DFT results

Crystal  Symmetry  Case  Functional  Remark  Result  measured
Hf5ZnTe2  I4/mcm  -  r2SCAN+rVV10  -  volume 20.2 Å³/atom  -
Mn$_{2}$TiO$_{6}$  P1  transition: Curie  r2SCAN+rVV10 fit to orders, Monte Carlo  -  Curie temperature by the fit to orders 22 K  -
Ba$_{5}$In$_{4}$Te$_{4}$S$_{7}$  Imm2  -  HSEsol  -  calculated least direct gap 2.05 eV; calculated band gap with spin-orbit coupling 1.97 eV; density 5.06 g/cm³; energy above competing phases -4 meV/atom  band gap = 2.13 eV (optical absorption edge)
Tl$_{2}$CuCoCl$_{6}$  Cmc2$_{1}$  -  r2SCAN+U+rVV10  -  volume 22.7 Å³/atom  -
BaAs  Pnma  -  DFT (PBE)  -  density 5.49 g/cm³; energy above competing phases 105 meV/atom; cohesive energy 3.41 eV/atom  -
V$_{4}$TcAs$_{4}$  I4/m  -  DFT (r2SCAN)  -  formation energy -0.56 eV/atom  -
CaMn3O6  R3  -  r2SCAN+U  -  magnetic moment 0.50 μB/atom  -
K2O2  Cmce  -  PBEsol, quasi-harmonic to first order  -  mean linear thermal expansion at 300 K by PBEsol 29.7 10⁻⁶/K; mean Grüneisen parameter at 300 K by PBEsol 1.54  -
Ta$_{3}$Mo$_{2}$N$_{2}$  I4/mmm  -  DFT (r2SCAN)  -  formation energy -0.77 eV/atom  -
SrPd3Al2  P6/mmm  -  DFT (r2SCAN)  -  volume 18.5 Å³/atom  -
Ba$_{3}$BeS$_{4}$  I$\bar{4}$3m  -  hybrid DFT (HSE06)  -  magnetic moment 0.00 μB/atom  -
Sr$_{2}$OsO$_{5}$  C2/c  -  DFT (r2SCAN)  -  volume 13.8 Å³/atom  -
RbYCdTe3  Cmcm  -  r2SCAN+rVV10  -  bulk modulus 22 GPa  -
Rb$_{2}$NaCuCl$_{6}$  Fm$\bar{3}$m  -  hybrid DFT (HSE06)  -  calculated least direct gap 1.55 eV; density 2.95 g/cm³  -
RaSrI$_{3}$  Cmc2$_{1}$  -  r2SCAN+rVV10  -  magnetic moment 0.00 μB/atom  -
Cr$_{2}$VF$_{6}$  P4$_{2}$/mnm  -  r2SCAN+U+rVV10  the magnetic order is undecided  largest atomic moment 3.15 μB; magnetisation 0.30 T; lead of parallel spins over the best other order -4.4 meV per magnetic atom  -
Li$_{3}$MoCl$_{6}$  R3m  -  r2SCAN+D4  -  magnetic moment 0.00 μB/atom  -
BaCuSe$_{2}$  I4/mmm  -  DFT (r2SCAN)  -  magnetic moment 0.00 μB/atom  -
InPBr  P$\bar{3}$m1  -  r2SCAN+rVV10  -  exfoliation energy 12.0 meV/Å²  -
LiBiF4  I41/a  -  hybrid DFT (HSE06)  -  calculated least direct gap 6.53 eV  -
ordered Ba$_{0.5}$Sr$_{0.5}$MnO$_{3}$  Fm$\bar{3}$m  -  r2SCAN+U  -  volume 11.5 Å³/atom  -
strontium sulfite (SrSO$_{3}$)  R3m  -  DFT (r2SCAN)  -  magnetic moment 0.00 μB/atom  -
TlCuZn$_{2}$Te$_{4}$  I$\bar{4}$2m  -  r2SCAN+rVV10  -  volume 29.4 Å³/atom  -
LiTiP$_{2}$S$_{6}$  C2  -  r2SCAN+rVV10  -  magnetic moment 0.00 μB/atom  -